Computed values

| compound | symmetry | method | remark | result | lab value |
|---|---|---|---|---|---|
| tetragonal Ge3SiTa8 | P422 | MACE-MPA-0 (machine-learned potential) | - | C44 100.6 GPa; ν (Hill average) 0.337; longitudinal sound speed in the polycrystalline material 5.076 km s⁻¹; aggregate shear-wave velocity V_S 2.518 km s⁻¹; Debye characteristic temperature from elastic data 329.2 K | - |
| cubic GaHfLiPt | F-43m | GGA-PBEsol | - | C44 109.5 GPa; ν (Hill average) 0.290; longitudinal sound speed in the polycrystalline material 4.474 km s⁻¹; aggregate shear-wave velocity V_S 2.431 km s⁻¹; Debye characteristic temperature from elastic data 325.6 K | - |
| Hg2Cd2Se3Te | P-4m2 | GGA-PBEsol | - | C44 20.74 GPa; ν (Hill average) 0.367; longitudinal sound speed in the polycrystalline material 3.142 km s⁻¹; aggregate shear-wave velocity V_S 1.441 km s⁻¹; Debye characteristic temperature from elastic data 155.8 K | - |
| hexagonal As2VZr | P63mc | SevenNet-l3i5 (machine-learned potential) | not the ground state | C44 88.91 GPa; ν (Hill average) 0.334 | - |
| Al3PTe2 | I4/mmm | r²SCAN | - | C44 10.00 GPa; ν (Hill average) 0.224 | - |
| trigonal LaLi2NaP2 | P-3m1 | PET-OMat-S (machine-learned potential) | - | C44 44.85 GPa; ν (Hill average) 0.175; longitudinal sound speed in the polycrystalline material 5.520 km s⁻¹; aggregate shear-wave velocity V_S 3.464 km s⁻¹; Debye characteristic temperature from elastic data 423.9 K | - |
| rhombohedral Hg3STe3Zn | R3m | DFT-LDA | - | C44 13.50 GPa; ν (Hill average) 0.359; longitudinal sound speed in the polycrystalline material 3.099 km s⁻¹; aggregate shear-wave velocity V_S 1.453 km s⁻¹; Debye characteristic temperature from elastic data 157.0 K | - |
| TaTi2W3C3 | P3m1 | PET-OMat-S (machine-learned potential) | - | C44 86.54 GPa; ν (Hill average) 0.294; longitudinal sound speed in the polycrystalline material 5.543 km s⁻¹; aggregate shear-wave velocity V_S 2.992 km s⁻¹; Debye characteristic temperature from elastic data 423.9 K | - |
| tetragonal MoTa7 | P4/mmm | EAM (force field) | - | C44 88.43 GPa; ν (Hill average) 0.339; longitudinal sound speed in the polycrystalline material 4.276 km s⁻¹; aggregate shear-wave velocity V_S 2.111 km s⁻¹; Debye characteristic temperature from elastic data 271.0 K | - |
| kesterite Cu2MgSe4Sn | - | SevenNet-0 (machine-learned potential) | - | C44 18.90 GPa; ν (Hill average) 0.376; longitudinal sound speed in the polycrystalline material 3.688 km s⁻¹; aggregate shear-wave velocity V_S 1.645 km s⁻¹; Debye characteristic temperature from elastic data 189.6 K | - |
| In4AsSb3 | P-4m2 | GGA-PBEsol | - | C44 27.33 GPa; ν (Hill average) 0.301; empirically estimated Vickers hardness 3.149 GPa; longitudinal sound speed in the polycrystalline material 3.600 km s⁻¹; aggregate shear-wave velocity V_S 1.921 km s⁻¹; Debye characteristic temperature from elastic data 199.1 K | - |
| hexagonal Al2As2Sr | P63/mmc | GGA-PBEsol | - | C44 36.71 GPa; ν (Hill average) 0.233; longitudinal sound speed in the polycrystalline material 5.288 km s⁻¹; aggregate shear-wave velocity V_S 3.121 km s⁻¹; Debye characteristic temperature from elastic data 354.8 K | - |
| akimotoite (MgSiO3) | R-3 | GGA-PBEsol | - | C44 102.8 GPa; ν (Hill average) 0.242; longitudinal sound speed in the polycrystalline material 9.901 km s⁻¹; aggregate shear-wave velocity V_S 5.773 km s⁻¹; Debye characteristic temperature from elastic data 922.2 K | C44 106 GPa (ilmenite, single crystal), Poisson's ratio 0.24 (akimotoite), longitudinal speed of sound 10.1 km/s (ilmenite, 298 K, isotropic average from elastic moduli), transverse speed of sound 5.9 km/s (ilmenite, 298 K, isotropic aggregate (VRH)), Debye temperature 943 K (from elastic constants, from the density and sound velocities measured by Weidner and Ito) |
| cubic Al2RhRu | Fm-3m | DFT-LDA | - | C44 130.6 GPa; ν (Hill average) 0.258; longitudinal sound speed in the polycrystalline material 6.999 km s⁻¹; aggregate shear-wave velocity V_S 3.997 km s⁻¹; Debye characteristic temperature from elastic data 564.5 K | - |
| tetragonal ReTa2W2 | I4mm | PET-OMAD-S (machine-learned potential) | - | C44 103.8 GPa; ν (Hill average) 0.328; longitudinal sound speed in the polycrystalline material 4.554 km s⁻¹; aggregate shear-wave velocity V_S 2.303 km s⁻¹; Debye characteristic temperature from elastic data 304.1 K | - |
| rhombohedral Al2B2CaO7 | R32 | MACE-MPA-0 (machine-learned potential) | - | C44 17.21 GPa; ν (Hill average) 0.338; longitudinal sound speed in the polycrystalline material 7.937 km s⁻¹; aggregate shear-wave velocity V_S 3.930 km s⁻¹; Debye characteristic temperature from elastic data 551.9 K | - |